First-principles data

Crystal, Symmetry, Case, Theory, Remark, Result, experimental value
4H-SiC, -, "biaxial ε∥ = -1.6%, (11-20) plane", GFN1-xTB (tight binding), -, "hole conductivity effective mass (directional harmonic mean) 0.912 m_0; total energy per atom referenced to zero strain 8.380 meV per atom; average in-plane normal stress (+ tensile, − compressive) -7.543 GPa", "unstrained SiC (4H, P63mc): hole mass = 1 m_e (300 K)"
GeSi5N8, Pm, "biaxial ε∥ = +1.2%, (010) plane", GFN1-xTB (tight binding), -, calculated minimum direct band gap 3.754 eV, -
SnNi2Ag, F-43m, -, MACE-MPA-0 (machine-learned potential), -, volume 15.1 Å3/atom, -
layered perovskite TiLaKO4, -, "biaxial ε∥ = -0.8%, (001) plane", DFT (r2SCAN), -, calculated minimum direct band gap 3.040 eV, unstrained TiLaKO4 (P4/nmm): band gap = 4.09 eV (powder)
W3Ru3AlSi2, P-62m, at 8 GPa, LAK, -, total DOS at the Fermi energy 0.702 states/eV per atom, -
WTa3S8, Imm2, "biaxial ε∥ = +2.4%, (010) plane", PBE+D3(BJ), -, d_max from S to its first coordination shell 2.489 angstrom; lattice strain perpendicular to the (010) planes -0.837 %, -
Fe2Co4AgSi, R-3m, -, DFT (PBEsol), -, formation energy per atom -0.08 eV/atom, -
CrNaK3Cl6, R-3m, 4 GPa, hybrid DFT (HSE06), -, maximum atom-resolved spin moment 3.742 μ_B, -
Cd2PbS3, P1, -, RPBE, "doubtful: the cells may differ in a second way, such as a distortion that only some of them made, so their differences needn't come from the stated change", volume 27.4 Å3/atom, -
Sn4As3, R-3m, [1-100] axis strained uniaxially by +3.6%, optB88-vdW, -, volume 28.1 Å3/atom, unstrained Sn4As3 (R-3m): volume = 24.76 Å³/atom (diffraction)
In2SbAs, P-4m2, -, PBE+D3, -, volume 32.2 Å3/atom, -
Al2S3, P-3m1, -, DFT (LDA), -, volume 17.8 Å3/atom, -
SnBr4, P2_1/c, "[010], [001] shear strain component = +2.25%", LAK, -, electron effective mass m* 0.67 m_0, -
RePtW2S8, P3m1, -, rVV10, -, net magnetic moment μ 0.03 μB/atom, -
Sn2Mn3V3, Pm, "+2% strain along [010], no Poisson relaxation", DFT (LDA), -, DOS near EF (about ±0.2 eV) 0.987 states/eV per atom; spin polarisation near the Fermi level 8.55 %; maximum atom-resolved spin moment 1.454 μ_B, -
La2Na2Si3O10, I4/mmm, -, DFT (r2SCAN), -, formation energy per atom -2.95 eV/atom, -
ScYN2, C2/m, -, PET-OMat-S (machine-learned potential), -, bulk modulus B 168 GPa, -
SbNb2AsO10, Pm, "biaxial ε∥ = +2.4%, (001) plane", PET-OMAD-S (machine-learned potential), -, volume 13.7 Å3/atom, -
SnSiC2, R3m, -, DFT (PBE), -, hole conductivity effective mass (directional harmonic mean) 0.407 m_0, -
HgLi2Si2O6, R-3, -, DFT (PBE), -, formation energy per atom -1.84 eV/atom, -
InGaN2, I-42d, -, hybrid DFT (HSE06), -, calculated E_gap 1.50 eV, "In0.5Ga0.5N (alloy, wurtzite, P63mc): band gap = 1.75 eV (film, 295 K, optical absorption)"
AgCo3Ba2O6, Fmmm, -, PBE+U, -, maximum atom-resolved spin moment 2.580 μ_B, -
oldhamite (CaS), -, "biaxially strained by +1.5% in the (001) plane, cell otherwise fixed", DFT (PBE), -, "hole conductivity effective mass (directional harmonic mean) 0.514 m_0; total energy per atom referenced to zero strain 4.324 meV per atom; average in-plane normal stress (+ tensile, − compressive) 2.005 GPa", -
Cs2Cd2Cl3I3, P-4m2, -, hybrid DFT (HSE06), -, calculated minimum direct band gap 1.780 eV, -
Na2NbNO6, R32, -, MACE-MPA-0+D3(BJ) (machine-learned potential), -, softest optical mode frequency at q = 0 (negative if unstable) -216.0 cm^-1, -
PtRu, P-6m2, 8 GPa, DFT (PBEsol), -, unit-cell parameter a 2.713 angstrom; lattice parameter c 4.351 angstrom; volumetric mass density 17.73 g/cm³; average nearest-neighbour interatomic distance 2.681 angstrom, -
Ga3InTeSe3, P3m1, 6 GPa, DFT (LDA), -, volume 22.8 Å3/atom, -
AlGa3N4, Pm, "ordered, space group Pm, 38% unlike pairs", GFN1-xTB (tight binding), -, volume 12.8 Å3/atom, -
AlIn2YO6, R3, -, SevenNet-l3i5 (machine-learned potential), -, softest optical mode frequency at q = 0 (negative if unstable) 133.7 cm^-1, -
GaAl2As3, Imm2, +2% biaxial strain in the (001) plane, PET-MAD-S 1.6 (machine-learned potential), -, "total energy per atom referenced to zero strain 5.789 meV per atom; average in-plane normal stress (+ tensile, − compressive) 1.996 GPa", -
rock-salt VN, Fm-3m, -, BLYP, -, formation energy per atom -0.92 eV/atom, formation enthalpy = -217.2 kJ/mol (298 K)
Ta2LiNaS6, R32, -, BLYP, -, formation energy per atom -1.08 eV/atom, -